AM05 run on Ga2PBi (R3m), (11-20) face, 4.2 Å film (remark: doubtful: it includes the strain energy of another functional's geometry) finished: surface energy σ = 0.31 J/m²
PBEsol run on LaGa2 (Imma), (001) face, 4.2 Å film finished: E_vac − EF = 2.98 eV
vdW-DF-cx run on SrTiO3 (Imma), fluorine replacing oxygen (FO) (6-fold site), 8.33% F finished: calculated width of the largest electronic gap close to EF = 2.070 eV, calculated HOMO-LUMO gap = 0.000 eV [measured: undoped SrTiO3 (cubic perovskite, Pm-3m): band gap = 3.2 eV]
r2SCAN run on Ba2CoO4 (Pnma) (remark: not the ground state) finished: largest on-site spin moment = 2.897 μ_B [measured: Ba2CoO4 (monoclinic, P21/c): ordered moment = 2.69 μB (single crystal, for Co, 5 K, single-crystal neutron diffraction)]
PBE0@PBE run on greenockite (CdS), (10-10) face, 18.1 Å film finished: electron affinity (EA) = 4.12 eV [measured: CdS (P63mc): electron affinity = 4.5 eV (approximate value)]
PET-OMat-S (machine-learned potential) run on Mn2Co3Ni3 (P-4m2) finished: shear modulus (VRH average) = 82.40 GPa, polycrystalline Young's modulus (Hill) = 204.4 GPa, single-crystal elastic constant C11 = 180.2 GPa, single-crystal elastic constant C12 = 84.94 GPa, single-crystal elastic constant C13 = 114.6 GPa, single-crystal elastic constant C33 = 208.2 GPa
LDA run on HfVN2 (P-6m2), (11-20) face, 5.3 Å film finished: E_vac − EF = 2.97 eV
PBEsol run on HfZr3N4 (Pm-3m) finished: lattice parameter a = 4.539 Å
revPBE+D3(BJ) run on AgSe3 (Im-3m) finished: Poisson's ratio (Hill) = 0.358, speed of sound (longitudinal, polycrystalline) = 4.073 km s⁻¹, shear sound speed (polycrystalline) = 1.918 km s⁻¹, Debye temperature from elastic wave velocities = 235.6 K
PET-OMat-S+D3(BJ) (machine-learned potential) run on SbSI (Pnma), selenium replacing iodine (SeI), 1 in 8 finished: energy of substitution = 1.30 eV
PBEsol run on Ni2Cu3Al5 (Cm), cobalt replacing nickel (CoNi) (12-fold site), 16.7% Co finished: electronic density of states near the Fermi level (within about 0.4 eV) = 0.324 states/eV per atom
r2SCAN run on LaAu (Cmcm), under -0.5% of biaxial strain in the (001) plane finished: electronic density of states near the Fermi level (within about 0.4 eV) = 0.726 states/eV per atom
r2SCAN run on CuPt-ordered Ga2AsSb (R3m), (11-20) face, 6.4 Å film finished: valence band maximum below the vacuum level = 5.00 eV
PBE run on phenacite-type Ge3N4, carbon replacing nitrogen (CN) (site 1 of 2), 1 in 16 finished: total spin magnetic moment of the cell = 1 μ_B, largest on-site spin moment = 0.443 μ_B
PBE run on RbCd4As3 (R-3m) finished: electronic density of states near the Fermi level (within about 0.4 eV) = 0.064 states/eV per atom
RPBE run on ZrTiO4 (P21), (001) face, 10.3 Å film (remark: doubtful: it includes the strain energy of another functional's geometry) finished: surface energy σ = 2.01 J/m²